- Sc2TiGaC [P4/mmm]: HSE06 cell volume per atom 16.4 Å³/atom
- Ti2VB6 [P6/mmm]: PBEsol cell volume per atom 8.1 Å³/atom
- TiCu3 [Pm-3m]: PBEsol total magnetic moment per atom 0.22 μB/atom
- CrCu3 [Fm-3m]: PBEsol (remark: not the ground state; without LO-TO splitting) ω_max(Γ) 261 1/cm
- LiLu2NbO6 [R3]: r2SCAN+D3(BJ)-ATM computed minimum vertical band gap 4.224 eV
- Ga2Si2O7 [Fd-3m], lattice parameters set to In2Si2O7 values: MACE-MPA-0 (machine-learned potential) min. optical phonon freq. at Γ (imag. as negative) -155.5 1/cm
- Mg3Rh2PtIn3 [P-62m]: PET-OMat-S (machine-learned potential) bulk modulus B0 90 GPa
- TiNi2Si2 [P4/mbm], on the lattice of MoNi2Si2: SOGGA11 (remark: doubtful) maximum local spin moment 0.000 μB
- AlGa3P2Sb2 [Pm]: HSE06 formation energy per atom -0.35 eV/atom
- CaSc2ZrO6 [R3], +1.2% shear deformation between [11-20] and [0001]: rigid-ion Morse (force field) strain energy 0.504 meV per atom, shear stress τ 1.066 GPa
- zinc-blende BP: evGW0@PBEsol computed Eg 2.03 eV [observed: band gap 2.0 eV (zinc blende)]
- GaAl4BN6 [Cm]: LDA electron effective mass m* 0.34 m₀
- CSbO3 [R-3m]: r2SCAN+D3(BJ)-ATM formation energy per atom -1.21 eV/atom
- Au2CuSn [R3m]: PBEsol Debye temperature ΘD from the average sound velocity 124.0 K
- Pd3Cu5 [Cmmm], uniaxial strain ε = +0.8% along [001]: PBEsol (remark: doubtful) DOS near EF (about ±0.2 eV) 0.463 states/eV per atom
- Ge6SiC [R3m], uniaxial strain ε = +0.5% along [0001]: HSE06 DOS near EF (about ±0.2 eV) 0.056 states/eV per atom, strain energy 0.296 meV per atom, uniaxial stress σ (positive in tension) 0.962 GPa
- Rb2FeRuO6 [R3m]: r²SCAN volumetric mass density 4.820 g/cc, mean nearest-neighbour (NN) spacing 2.079 Å, a-axis length 5.241 Å, lattice constant c 18.41 Å, mean separation ⟨d⟩ between ruthenium and its 6 closest neighbors 1.915 Å, mean separation ⟨d⟩ between iron and its 6 closest neighbors 1.877 Å
- FeB-type TiB: optB88-vdW computed Eg 0.00 eV [observed: band gap 0 eV (a metal, no gap)]
- WGa2 [Cmcm]: HSE12s DOS near EF (about ±0.2 eV) 0.163 states/eV per atom, arithmetic mean of the Voigt and Reuss shear moduli 120.0 GPa, modulus of elasticity (Hill average) 295.4 GPa, Voigt-Reuss-Hill Poisson ratio ν_VRH 0.231, longitudinal sound velocity vl (polycrystalline) 5.368 km/s, isotropic aggregate VS 3.176 km/s
- LaSi2 [P6/mmm]: PBEsol DOS near EF (about ±0.4 eV) 0.630 states/eV per atom, direction-averaged Drude plasma frequency 6.098 eV, unscreened plasma energy in the basal plane 6.676 eV, intraband plasma frequency ωp (E ∥ c) 4.737 eV, directionally averaged resistivity–mean free path product 8.571 10⁻¹⁶ Ω m², ρλ figure of merit for basal-plane transport 7.369 10⁻¹⁶ Ω m²
- CaZnAg4 [F-43m], lattice parameters set to CaMgAg4 values: HSE06 computed Eg 0.00 eV
- Sr3Ca2Bi2O2 [P-4m2]: MACE-MPA-0 (machine-learned potential) min. optical phonon freq. at Γ (imag. as negative) 47.95 1/cm
- KLaSeTe [R3m]: PET-OMAD-S (machine-learned potential) formation energy per atom -1.52 eV/atom
- Ba2TaO4 [I4/mmm], P = 2 GPa: MACE-MPA-0 (machine-learned potential) (remark: without LO-TO splitting) ω_max(Γ) 490 1/cm
- In2BNAs2 [P3m1]: PBEsol min. optical phonon freq. at Γ (imag. as negative) 33.28 1/cm
- ordered Zn0.5Hg0.5O [C2/c], (001) biaxial strain, ε∥ = -4.5%, ε⊥ = 0: HSE06 computed minimum vertical band gap 2.702 eV
- LiCd2InTeSe3 [Cm]: PET-MAD-S 1.6+D3(BJ) (machine-learned potential) cell volume per atom 28.4 Å³/atom
- double perovskite Ba2YSbO6: PBEsol ε(0) 26.4 [observed: static permittivity 25 (cubic)]
- MgMoAu2 [P4/mmm]: PBEsol bulk modulus B0 151 GPa
- LaCuS2 [P3m1], P = 3 GPa: PBEsol min. optical phonon freq. at Γ (imag. as negative) 85.93 1/cm, average high-frequency dielectric constant 9.222, isotropically averaged refractive index n(λ → ∞) 3.037, birefringence Δn (ne − no) 0.003
- HfZr3CN2 [Imm2], lattice parameters set to HfNb3CN2 values: PBEsol electron-phonon mass enhancement parameter λ 0.776, electron mean free path at 300 K 3.133 nm
- KCuSe [Cmcm]: r²SCAN cell volume per atom 34.3 Å³/atom [observed: KCuSe (P63/mmc): volume 24.06 Å³/atom (diffraction)]